[GGA-PBEsol] NbO6Sr2Ti (space group P4/mmm): density of states within about 0.2 eV of the Fermi level = 0.190 states/eV per atom
[r²SCAN+rVV10] GeSc2Se4, two-dimensional (2D) nanosheet, +1.5% in-plane biaxial strain: mean distance to the nearest neighbour = 2.640 Å, height between the outermost atoms = 10.43 Å, shortest distance from Ge to its first shell of neighbours = 2.601 Å, longest distance from Ge to its first shell of neighbours = 2.601 Å
[GGA-PBE] CoGe4Ni3 (space group Pm), under biaxial strain of -2.4% in the (001) plane: density of states within about 0.2 eV of the Fermi level = 0.323 states/eV per atom
[HSE06 hybrid DFT] Hf2O6PbSr (space group P4/mmm): calculated band gap = 4.50 eV
[GGA-PBEsol] AlO6Sn2Ta (space group P4/mmm): calculated smallest direct gap = 1.026 eV
[GGA-PBEsol] Mg2SSe (space group P4/mmm), under uniaxial strain of +1.5% in the [110] direction, other dimensions fixed: mean distance to the nearest neighbour = 2.658 Å, shortest distance from Se to its first shell of neighbours = 2.658 Å, longest distance from Se to its first shell of neighbours = 2.700 Å
[r2SCAN meta-GGA] Al2NP (space group P3m1), +1% biaxial strain in (0001), no Poisson relaxation: calculated band gap = 0.00 eV
[GGA-PBEsol] Ir3NiPtSi5 (space group P4mm) (remark: doubtful: it includes the strain energy of another functional's geometry): formation energy = -0.35 eV per atom
[r2SCAN meta-GGA] AlZr (space group P4/mmm), under uniaxial strain of +1.6% in the [001] direction, other dimensions fixed: mean distance to the nearest neighbour = 3.015 Å, shortest distance from Zr to its first shell of neighbours = 3.015 Å, longest distance from Zr to its first shell of neighbours = 3.038 Å
[PET-OMAD-S (machine-learned potential)] AlInN4Sc2 (space group P3m1): formation energy = -1.20 eV per atom
[GGA-PBE] Sc (space group Im-3m): volume = 24.9 Å³ per atom [experiment: Sc (P63/mmc): volume 24.97 Å³/atom (diffraction)]
[r²SCAN+rVV10] In4SSeTe2 (space group P3m1): mean electron effective mass = 0.07 electron masses
[MACE-MPA-0 (machine-learned potential)] Cd2CoGa3Ho (space group P-4m2), under biaxial strain of +3% in the (001) plane: energy relative to the unstrained cell = 11.50 meV/atom, mean in-plane stress, positive in tension = 2.983 GPa
[DFT-LDA] S4SnZr (space group P-3m1), fixed TiSnS4 cell: calculated band gap = 0.38 eV
[MACE-MPA-0 (machine-learned potential)] Ag2CdSn (space group P3m1): lowest optical phonon at the zone centre (negative if imaginary) = 27.38 cm⁻¹
[MACE-MPA-0 (machine-learned potential)] CoFe2Ni (space group Pmmm), under biaxial strain of +1% in the (100) plane: volume = 11.6 Å³ per atom
[GGA-PBEsol] K2AgMnF6 (space group Fm-3m): lattice constant a = 8.495 Å, density = 3.846 g/cm³, mean distance to the nearest neighbour = 2.187 Å
[PET-OMAD-S (machine-learned potential)] AlGa6InN8 (space group P-42m), under biaxial strain of +0.5% in the (001) plane: volume = 11.8 Å³ per atom
[PBE+D3] SSeSn (space group P6_3mc), under biaxial strain of +0.75% in the (0001) plane: lowest optical phonon at the zone centre (negative if imaginary) = 23.43 cm⁻¹
[DFT-LDA] BrI2PbRb (space group Pmmm), pressure: 4 GPa: lattice constant a = 3.968 Å, lattice constant b = 5.472 Å, lattice constant c = 8.056 Å, density = 5.946 g/cm³, mean distance to the nearest neighbour = 3.080 Å, shortest distance from Rb to its first shell of neighbours = 3.773 Å
[PET-OMat-S (machine-learned potential)] Fe5Co4Ni (space group Cmmm): lowest optical phonon at the zone centre (negative if imaginary) = 36.75 cm⁻¹
[r2SCAN meta-GGA] Al5N6Y (space group P-3m1), pressure: 8 GPa: volume = 9.0 Å³ per atom
[GGA-PBEsol] Pb3HfNb2O9 (space group Cmmm): volume = 13.4 Å³ per atom
[GGA-PBEsol] PtAu3Sn4 (space group P2/m): volume = 21.8 Å³ per atom